At the HSE (33% exact exchange) defect and phase energies with PBEsol corrections in mass action level, GaAs–GaSb alloy (50% GaSb) doped with Zn to 10^19.3 cm⁻³ and grown at 550 °C at anion share 0.3 shows a common logarithm of the solubility per cubic centimeter of 19.77 and a thermodynamic supersaturation of -0.173 eV.
According to HSE (32% exact exchange), the Sn point defect in the Al<sub>28</sub>Ga<sub>19</sub>B<sub>1</sub>N<sub>48</sub> host has an energy referenced to the fully relaxed bulk binaries of 44 meV per cation.
At the r²SCAN level, BaIr<sub>2</sub>As<sub>2</sub> (#139) shows a net magnetic moment μ of 0.0 μ_B/atom.
According to HSE, BaU2O7 (I4/mmm) has a theoretical min. direct gap of 3.20 eV.
At the r²SCAN+rVV10 level, KIrTe2 (R-3m) shows a theoretical band gap of 1.1 eV.
According to r²SCAN+rVV10, the (20-21) surface of ThAuSi (#187) has a surface energy γ of 1.8 J/m^2.
At the r²SCAN level, the (0001) surface of NaLa8H8S6 (R3m) shows a surface energy γ of 0.5 J/m^2.
According to r²SCAN, Ta<sub>6</sub>AsSe (#11) has a ΔE<sub>f</sub> of -0.3 eV/atom.
Experiment gives NiTe2 (P-3m1) a formation enthalpy of -21 kcal/mol (298 K). According to r²SCAN+rVV10, 1T-nickel ditelluride (#164) has a ΔE<sub>f</sub> of -0.2 eV/atom.
According to GGA-PBEsol, −2% strained 3C-SiC(111) with a mixed 2:1 H/CCH termination on its Si face has a ΔE<sub>graft</sub> of -0.0555 eV per site.
At the r²SCAN level, the (20-3) surface of Ba5Pd3H2 (C2/m) shows a surface energy γ of 0.4 J/m^2.
At the RPBE against the same mixture level, Ta4N5 (I4/m) (compare: mixture) shows a ΔE<sub>RPBE</sub> vs. competing-phase mixture of 42 meV/atom.
At the r²SCAN level, Ta<sub>2</sub>SiAs<sub>2</sub> (#119) shows a net magnetic moment μ of 0.0 μ_B/atom.
At the HSE06 defect energies in mass action level, WSe2, doped with 10^20 cm⁻³ Ta, grown at 900 °C with anion share 0.45 shows a log₁₀(p/cm⁻³) of 19.16, a common logarithm of the solubility per cubic centimeter of 20.84 and a thermodynamic supersaturation of -0.551 eV.
According to r²SCAN, Ge<sub>3</sub>Ir<sub>2</sub>Te<sub>3</sub> (#148) has a D<sub>calc</sub> of 8.95 g/cc, a formation energy ΔE<sub>cp</sub> relative to the most competing phases of -44 meV/atom and a cohesive energy of 4.49 eV/atom.
When PbTiO3 (P4mm) is measured, the volume is 12.68 Å³/atom (298 K, diffraction). At the r²SCAN level, pyrochlore-type lead titanium oxide shows a volume of 13 A^3/atom.